DFT results

* monoclinic Li4N6Si2Sr3 (space group No. 12): PBEsol ΔSCF, scaled to measurement estimated position of the lowest-energy 4f–5d absorption of trivalent cerium 2.35 eV
* trigonal BaO9Si4 (space group No. 150): PBEsol ΔSCF, scaled to measurement estimated position of the lowest-energy 4f–5d absorption of trivalent cerium 4.06 eV
* rhombohedral F6SiSr (space group No. 148): r2SCAN+U ΔSCF, scaled to measurement estimated position of the lowest-energy 4f–5d absorption of trivalent cerium 4.65 eV
* LiYI4 (space group P2/c): r2SCAN+U ΔSCF, scaled to measurement estimated position of the lowest-energy 4f–5d absorption of trivalent cerium 3.15 eV
* shortite C3Ca2Na2O9: r2SCAN+U ΔSCF, scaled to measurement estimated position of the lowest-energy 4f–5d absorption of trivalent cerium 3.80 eV
* scheelite-type BaMoO4: r2SCAN+U ΔSCF, scaled to measurement estimated position of the lowest-energy 4f–5d absorption of trivalent cerium 3.70 eV
* monoclinic Ca3HfO9Si2 (space group No. 14): PBEsol ΔSCF, scaled to measurement estimated position of the lowest-energy 4f–5d absorption of trivalent cerium 3.37 eV
* orthorhombic BaO4Y2 (space group No. 62), site: Ba: r2SCAN+U ΔSCF, scaled to measurement estimated position of the lowest-energy 4f–5d absorption of trivalent cerium 3.01 eV
* orthorhombic BaKPS4 (space group No. 62): r2SCAN+U ΔSCF, scaled to measurement estimated position of the lowest-energy 4f–5d absorption of trivalent cerium 3.40 eV
* tetragonal AlBrCa2O3 (space group No. 129): PBEsol ΔSCF, scaled to measurement estimated position of the lowest-energy 4f–5d absorption of trivalent cerium 3.36 eV
* elpasolite Cl6Cs2GdNa: r2SCAN+U ΔSCF, scaled to measurement estimated position of the lowest-energy 4f–5d absorption of trivalent cerium 3.59 eV
* LaYSiO4(CN2) (space group P21/c), site: Y: r2SCAN+U ΔSCF, scaled to measurement (remark: in a strongly distorted host) estimated position of the lowest-energy 4f–5d absorption of trivalent cerium 3.66 eV